Calculated properties

Calculations on C₂PbSi in P3m1 with PBE yield a volume per atom of 14.3 A^3/atom.
With SevenNet-l3i5 (machine-learned potential), we obtain for NaCl (sodium chloride) a volume per atom of 23.0 A^3/atom. Experimentally, it has a volume of 22.43 Å³/atom (298 K, diffraction).